{"formula": "CsPbSiO3F", "sg": "P-6m2, No. 187", "xc": "M05-2X", "computed band gap [eV]": 7.42}
{"formula": "C4H6P10", "sg": "P21/c, No. 14", "xc": "DFT-r2SCAN", "computed band gap [eV]": 0.35}
{"formula": "Na4GaCl5", "sg": "C2/m, No. 12", "xc": "DFT (LDA)", "computed band gap [eV]": 3.67}
{"formula": "laitakarite (Bi4Se3)", "xc": "rVV10", "computed band gap [eV]": 0.00}
{"formula": "DyCuOSe", "sg": "P4/nmm, No. 129", "xc": "DFT-PBEsol", "computed band gap [eV]": 0.00}
{"formula": "C20H16Cl4Cu4As4", "sg": "P-1", "xc": "DFT (LDA)", "computed band gap [eV]": 1.51}
{"formula": "RhAg7", "sg": "Fm-3m, No. 225", "xc": "HISS", "computed band gap [eV]": 0.00}
{"formula": "ordered LaAs0.8Sb0.2", "sg": "I4/mmm, No. 139", "case": "(001) in-plane biaxial strain of -0.75%", "xc": "DFT-HSE06", "computed band gap [eV]": 0.00}
{"formula": "P4Te3", "sg": "R-3m, No. 166", "xc": "HSE12", "computed band gap [eV]": 0.00}
{"formula": "Fe2Mo", "sg": "P63/mmc, No. 194", "case": "+1.5% equibiaxial strain in (11-20), other strain components zero", "xc": "DFT-PBEsol", "remark": "doubtful", "computed band gap [eV]": 0.00}
{"formula": "Ru2Al3", "sg": "I4/mmm, No. 139", "xc": "rSCAN", "computed band gap [eV]": 0.00}
{"formula": "Sc5Ag4Si", "sg": "P4/mmm, No. 123", "xc": "r2SCAN+SOC", "computed band gap [eV]": 0.00}
{"formula": "A-Ce2O3", "case": "(11-20) in-plane biaxial strain of -4.5%", "xc": "DFT-PBEsol", "computed band gap [eV]": 0.00, "measured": "Ce2O3 (P-3m1): optical gap 2.4 eV (at an unstated temperature, on a single crystal)"}
{"formula": "InGaSSe2", "sg": "P3m1", "case": "on the lattice of InSbSSe2", "xc": "DFT-HSE06", "computed band gap [eV]": 0.69}
{"formula": "NiAs-type MgTe", "case": "(0001) in-plane biaxial strain of +1.5%", "xc": "TASK", "computed band gap [eV]": 2.66, "measured": "unstrained MgTe (zincblende, F-43m): band gap 3.4 eV (direct, low temperature)"}
{"formula": "CaCoOS", "sg": "Cmc21, No. 36", "xc": "PBEsol+DMFT", "computed band gap [eV]": 2.94}
{"formula": "face-centered cubic Au", "case": "+2.4% strain along the [110] axis, no transverse cell relaxation", "xc": "DFT-HSE06", "computed band gap [eV]": 0.00, "measured": "unstrained Au (Fm-3m): band gap 0 eV (a metal, no gap)"}
{"formula": "SrNbSb2", "sg": "R-3m, No. 166", "xc": "MS2", "computed band gap [eV]": 0.00}
{"formula": "C18H14O2Se2", "sg": "P-1, No. 2", "case": "+1.5% equibiaxial strain in (010), other strain components zero", "xc": "HSE06+D3(BJ)", "computed band gap [eV]": 1.23}
{"formula": "4BS (Pb5SO8)", "case": "+2% equibiaxial strain in (001), other strain components zero", "xc": "DFT-PBEsol", "computed band gap [eV]": 2.38}
{"formula": "Co2PtPdSi2", "sg": "P-4m2", "xc": "DFT-HSE06", "computed band gap [eV]": 0.00}
{"formula": "CrSbS4", "case": "2D sheet", "xc": "DFT-PBEsol", "remark": "not the ground state", "computed band gap [eV]": 0.00}
{"formula": "MoAg4", "sg": "I4/mmm, No. 139", "case": "at the lattice parameters of MoPt4", "xc": "DFT-r2SCAN", "computed band gap [eV]": 0.00}
{"formula": "VPd7", "sg": "I4/mmm, No. 139", "xc": "DFT-r2SCAN", "computed band gap [eV]": 0.00}